Task: estimate the optB86b-vdW result for an isolated sheet of InGaSSe (space group R3m) (3 monolayers).
Answer: calculated band gap 0.8 eV

Task: estimate the DFT (LDA) result for Ag2HgSiTe4 (space group I-42m) (remark: doubtful).
Answer: G_Hill 15.28 GPa, Hill-averaged Young's modulus 41.91 GPa, C11 66.48 GPa, C12 47.96 GPa, C13 48.38 GPa and C33 65.40 GPa

Q: What does optB88-vdW give for a HfPtSi2(0 1 0) slab (space group Pmc2_1) (slab thickness = 6.8 Å)?
A: The DOS within ~0.2 eV of E_F is 0.711 states/eV per atom.

Task: estimate the DFT-PBE result for Cu2AlGaS4 (space group I-4).
Answer: average volume per atom 19 A^3/atom

Task: estimate the DFT-PBE result for a substitutional Ta impurity (Ta_V) in bcc V (sublattice concentration 1/32).
Answer: DOS within ~0.4 eV of E_F 1.617 states/eV per atom

Q: What does DFT-PBEsol give for In2Al5AsSb6 (space group Cm)?
A: The formation energy per atom is -0.1 eV per atom.

Q: What does PET-OMat-S (machine-learned potential) give for PtSn4-type IrSn4?
A: The average volume per atom is 24 A^3/atom.
As measured, IrSn4 (I41/acd) has a volume of 22.66 Å³/atom (diffraction).

Task: estimate the optB86b-vdW result for W3CrMo2N6 (space group R3) (remark: doubtful: it includes the strain energy of another functional's geometry).
Answer: formation energy per atom -0.5 eV per atom